Simulation summary

Within r2SCAN, V4MoRu3 (space group #47) is found to have a mean Bader basin volume (V) of 9.6 Å³, a mean Bader basin volume (Mo) of 16.5 Å³ and a mean Bader basin volume (Ru) of 17.9 Å³. Within r²SCAN+U, NaLiPuCl5 (space group C2/c) is found to have a formation energy of -2.22 eV/atom. Ba2SrBi2 (space group Cmc21) was studied in r²SCAN shifted to the HSE06 gap + spin-orbit coupling, where its refractive index at 589 nm (along a) equals 3.54, its refractive index at 589 nm (along b) equals 3.98 and its refractive index at 589 nm (along c) equals 3.74. Within r²SCAN shifted to the HSE06 gap + spin-orbit coupling, Rb3NbPoSe3 (space group #160) is found to have a refractive index at long wavelengths of 2.27, an electronic permittivity of 5.13, a refractive index at 589 nm of 2.73, a birefringence at long wavelengths of 0.057, a birefringence at 589 nm of 0.300 and an onset of direct absorption at 1 per μm of 2.04 eV. Cu2MnGeS4 (space group #121) was studied in HSE06, where its calculated band gap equals 1.92 eV. As measured, Cu2MnGeS4 (orthorhombic wurtz-stannite, Pmn21) has a band gap of 2.21 eV (powder, diffuse reflectance UV-vis-NIR). Within r²SCAN shifted to the HSE06 gap + spin-orbit coupling, CsBiSeS (space group R3m) is found to have a calculated onset above band gap of 0.41 eV, an onset of direct absorption at 10 per μm of 2.04 eV, a direct absorption at 589 nm of 14 per μm and an efficiency of an ideal solar cell 0.5 μm thick by direct absorption of 20.5 %. Pd2SbO6 (space group #136) was studied in r2SCAN, where its reflectance (450 nm) equals 32 %, its reflectance (550 nm) equals 24 %, its reflectance (633 nm) equals 19 % and its reflectance (650 nm) equals 20 %. Within r2SCAN, YbGa2 (space group P6/mmm) is found to have a plasma frequency of 4.94 eV, a rms Fermi velocity of 5.44 ×10⁵ m/s, a resistivity times mean free path of 11.3 ×10⁻¹⁶ Ω m², a lowest plasma frequency of 4.38 eV, a highest plasma frequency of 5.90 eV and a resistivity times mean free path along best axis of 8.17 ×10⁻¹⁶ Ω m². LuAu3Al7 (space group #167) was studied in r2SCAN, where its electrons per atom (filled shells, Lu 5d) equals 2.3, its band centre from the Fermi level (filled shells, Lu 5d) equals -2.67 eV, its electrons per atom (filled shells, Lu 4f) equals 14, its band centre from the Fermi level (filled shells, Lu 4f) equals -5.42 eV, its electrons per atom (filled shells, Au 5d) equals 9.5 and its band centre from the Fermi level (filled shells, Au 5d) equals -6.23 eV. Within HSE06, Ag2AuSbTe4 (space group #10) is found to have a calculated band gap of 0.00 eV. Within r2SCAN, Y2Pd5Pt5 (space group #47) is found to have a colour CIELAB (L*) of 83, a colour CIELAB (a*) of 0.00, a colour CIELAB (b*) of 3 and a colour CIELAB (C*) of 3. Within r²SCAN+rVV10, Sr2As3 (space group #52) is found to have an electrons per atom (filled shells, As 4s) of 1.8, a band centre from the Fermi level (filled shells, As 4s) of -10.71 eV, an electrons per atom (filled shells, As 4p) of 4.0 and a band centre from the Fermi level (filled shells, As 4p) of -2.77 eV.